Formula, Symmetry, Case, Functional, Remark, Result, experimental value
SnTaCa2O6, P4/mmm, -, DFT (LDA), -, DOS within ~0.2 eV of E_F 0.432 states/eV per atom, -
ordered In0.5Ga0.5, Pm-3m, -, DFT-PBE, -, formation energy 0.03 eV atom⁻¹, -
BaCoSO, Cmcm, spins ferromagnetic, DFT-PBE, -, theoretical band gap 0.00 eV, "BaCoSO (Cmcm): band gap = 1.3 eV (single crystal, 295 K, optical conductivity from reflectance)"
ordered W0.5Mo0.5SSe, P3m1, +1% biaxial strain in the (0001) plane, PBE+D3(BJ), -, a 3.246 angstrom; unit cell dimension c 24.78 angstrom; density 7.372 g/cm³; mean nearest-neighbor separation 2.455 angstrom; min. Mo–1NN distance 2.412 angstrom; longest Mo–neighbour distance in the first coordination sphere 2.529 angstrom, -
Mo4N3, I4/mmm, -, DFT-PBEsol, -, volume per atom 10.7 Å³/atom, -
MoTiSe2O2, P-6m2, -, DFT-PBE, -, DOS within ~0.2 eV of E_F 0.614 states/eV per atom, -
InP, P4/mmm, -, DFT-PBEsol, -, volume per atom 21.0 Å³/atom, InP (F-43m): volume = 25.41 Å³/atom (diffraction)
Sn3HfS8, I-42m, -, DFT-r2SCAN, -, density 5.026 g/cm³; mean nearest-neighbor separation 2.472 angstrom; a 6.090 angstrom; unit cell dimension c 14.09 angstrom; mean distance between the sulfur site and the 2 closest atoms 2.490 angstrom, -
CsCl-type FeCo, -, -, revTPSS, doubtful, average v_F 3.911 10⁵ m/s, -
ordered W0.5Mo0.5Se2, Pmmn, +1% uniaxial strain along [010], MACE-MPA-0+D3(BJ) (machine-learned potential), -, lowest Γ-point phonon frequency excluding acoustic modes (imaginary reported as negative) 20.28 cm⁻¹, -
Na3H6TaO7, R3, "+2.4% biaxial strain in the (0001) plane, other dimensions held", DFT-PBE, -, energy relative to the unstrained structure 2.193 meV atom⁻¹; mean in-plane normal stress in the tension-positive convention 1.631 GPa, -
La2SbO2, I4/mmm, on the lattice of La2BiO2, DFT-PBEsol, doubtful, DOS within ~0.2 eV of E_F 0.172 states/eV per atom, -
TiSe2, -, nanosheet, DFT-r2SCAN, -, work function Φ 5.40 eV, -
WHfO5, Amm2, on the lattice of TiWO5, DFT-PBEsol, -, mean nearest-neighbor separation 1.879 angstrom; mean distance between the hafnium site and the 5 closest atoms 1.960 angstrom, -
CaMgAsI, Pmm2, +1.5% biaxial strain in the (001) plane, PBE+D3, -, energy relative to the unstrained structure 1.310 meV atom⁻¹; mean in-plane normal stress in the tension-positive convention 0.396 GPa, -
Sr2TiPbO6, P4/mmm, -, DFT-PBE, -, theoretical E_g^dir 1.276 eV, -